Simulation summary

With rSCAN, we obtain for matlockite-type BaFCl (under 2 GPa) a hole mass (harmonic mean over directions) of 1.496 m_e. Experiment gives unstrained TiN (Fm-3m) a volume of 9.49 Å³/atom (diffraction). Calculations on rock-salt titanium mononitride (Fm-3m) ((001) biaxial strain, ε = -1%) with RPBE yield a volume of 10 Å³/atom. Calculations on InKCs2I6 (Fm-3m) with HSE06@PBE yield a calculated smallest direct gap of 2.142 eV. Experiment gives K2PbO3 (P63/mcm) a volume of 15.87 Å³/atom (diffraction). With SevenNet-0 (machine-learned potential), we obtain for potassium plumbate (K2PbO3) (Cmc21) a volume of 20 Å³/atom. With HSE06@PBE, we obtain for Mo4S6SeTe (Pm) (under 4 GPa) a calculated band gap of 0.8 eV. Calculations on WSTe (Pm) with rev-vdW-DF2 yield a lattice constant a of 5.766 Å, a lattice constant b of 3.347 Å, a lattice constant c of 13.62 Å, a density of 8.677 g/cm³, a mean distance to the nearest neighbour of 2.523 Å and a β of the conventional cell of 90.03 °. With HSE06 hybrid DFT, we obtain for MoReTe4 (P-6m2) (at 2 GPa) a calculated band gap of 0.0 eV. With DFT (PBEsol), we obtain for ZnMnCd2Te4 (Cm) (uniaxial strain ∥ [100]: +3%) a lattice constant a of 15.23 Å, a lattice constant b of 4.450 Å, a lattice constant c of 7.670 Å, a density of 5.566 g/cm³, a mean distance to the nearest neighbour of 2.706 Å and a shortest distance from Mn to its first shell of neighbours of 2.693 Å. Calculations on GaAlIn6P8 (Amm2) with r2SCAN meta-GGA (remark: doubtful) yield a density of states within about 0.4 eV of the Fermi level of 0.386 states/eV per atom. With r2SCAN meta-GGA, we obtain for B3 aluminium phosphide a volume of 20 Å³/atom. With r2SCAN meta-GGA, we obtain for Ta2MoWS8 (P3m1) (under 1 GPa) (remark: doubtful) a density of states within about 0.4 eV of the Fermi level of 0.312 states/eV per atom. Calculations on NiPdPtFe (Pmmm) (uniaxial ε_[010] = +2%, ε_⊥ = 0) with DFT (PBE) yield a magnetic moment of 1.2 μB/atom. Calculations on GaInTe2 (I222) ((001) biaxial strain, ε = -3%) with vdW-DF-C09 yield an energy relative to the unstrained cell of 10.76 meV/atom and a mean in-plane stress, positive in tension of -2.045 GPa. Calculations on Sn2V (Fddd) with DFT (PBEsol) yield a density of states within about 0.4 eV of the Fermi level of 0.689 states/eV per atom. With DFT-LDA, we obtain for CSi2 (P3m1) a volume of 13 Å³/atom. With DFT (PBEsol), we obtain for AlFeLa2O6 (P4/mmm) a formation energy of -2.9 eV/atom.